Computed values

MoTiS2Se2 in P-6m2, #187, neutral selenium vacancy, 24 atoms/cell; PBE+D3(BJ) (remark: doubtful); DOS within ~0.4 eV of EF 0.412 states/eV per atom
ordered Mg0.5Cd0.5S0.5Se0.5 in P3m1, #156; PBEsol; mean atomic volume 25.3 Å³ per atom
cadmium aluminum sulfide in I41/amd, #141, selenium-on-sulfur substitution, 1/16 substitution; MACE-MPA-0 (machine-learned potential); ΔE_sub 0.41 eV
Ruddlesden–Popper TiLaKO4; LDA; theoretical band-gap energy 2.35 eV; vs experiment: band gap 4.09 eV (powder)